Simulation summary

When rock salt LaN is calculated with PET-OMat (a learned potential that was trained on PBE), at its own relaxed structure and not DFT's, the mean atomic volume is 18.7 Å³ per atom. As measured, it has a volume of 18.62 Å³/atom (diffraction).
When cubic perovskite CsSnCl<sub>3</sub> is calculated with PBEsol, the lattice parameter a is 5.513 Å. When it is measured, a = 5.589 Å (powder XRD).
We ran RPA on MoSi2-type Hf<sub>2</sub>Cu (at the r²SCAN equilibrium geometry) and found that its cohesive energy (E<sub>c</sub>) is 5.45 eV atom⁻¹.
When sulvanite Cu<sub>3</sub>VS<sub>4</sub> (at the r²SCAN equilibrium geometry) is calculated with r²SCAN's gap plus its shift to 300 K, by r²SCAN's harmonic phonons, and in part a learned potential's expansion of a structure that it relaxed and DFT didn't, the theoretical band gap is 1.10 eV. Measurements on Cu3VS4 (P-43m) find an optical gap of 1.3 eV (at an unstated temperature, by infrared absorption).
We ran r²SCAN on Bi<sub>6</sub>Cu<sub>3</sub>S<sub>10</sub>I in Pnma, orthorhombic and found that its mean atomic volume is 24.2 Å³ per atom. Experiment gives it a volume of 23.98 Å³/atom (296 K, diffraction).
We ran optB86b-vdW on TlCl in Pm-3m and found that its theoretical band gap is 2.04 eV. Experiment gives it a band gap of 3.2 eV (single crystal, luminescence excitation spectra).
We ran rev-vdW-DF2 on AuIn<sub>2</sub> in Fm-3m, cubic and found that its heat of formation is -0.22 eV atom⁻¹. Experiment gives AuIn2 (Fm-3m) a formation enthalpy of -18 kcal/mol (298.15 K).
When rutile-type RuO<sub>2</sub> is calculated with rVV10, the net spin moment is 0.00 μB per atom.
We ran BLYP on CsMnBr<sub>3</sub> in P6<sub>3</sub>/mmc, hexagonal and found that its mean atomic volume is 38.0 Å³ per atom. As measured, CsMnBr3 (P63/mmc) has a volume of 32.76 Å³/atom (diffraction).
When Ag<sub>2</sub>In<sub>2</sub>GeSe<sub>6</sub> in Cc, monoclinic is calculated with PBEsol, the heat of formation is -0.33 eV atom⁻¹.
When orthorhombic PdGe is calculated with MS2, the lattice parameter a is 5.743 Å, the unit-cell parameter b is 3.535 Å and the lattice constant c is 6.205 Å. In the lab, it shows a = 5.782, b = 3.481, c = 6.259 Å (diffraction, on the paper's own axes).
We ran SCAN on CePt in Cmcm, orthorhombic and found that its m<sub>spin</sub>(Ce) is 0.66 Bohr magnetons.
We ran optB88-vdW on Cr<sub>2</sub>GeC MAX phase and found that its mean atomic volume is 11.3 Å³ per atom.
We ran BEEF-vdW on rock-salt LiCl in Fm-3m and found that its longitudinal acoustic velocity (v<sub>L</sub>) is 5.43 km/s, its shear sound velocity is 3.22 km/s and its Debye temperature θ<sub>D</sub> is 409 K. In experiments on it, the longitudinal speed of sound is 5.26 km/s (298 K), the transverse speed of sound is 3.058 km/s (298 K) and the Debye temperature is 429 K (rocksalt, calorimetric, low-temperature limit).
We ran HSE06, corrected for spin-orbit coupling on TlInP<sub>2</sub>Se<sub>6</sub> in P-1, triclinic (remark: it relaxed far from the starting structure) and found that its theoretical band gap is 2.36 eV.
When hexagonal YAlO<sub>3</sub> in P6<sub>3</sub>/mmc, hexagonal is calculated with r²SCAN0, the lattice parameter a is 3.442 Å and the lattice constant c is 11.287 Å. Experimentally, it has a = 3.678, c = 10.52 Å (hexagonal).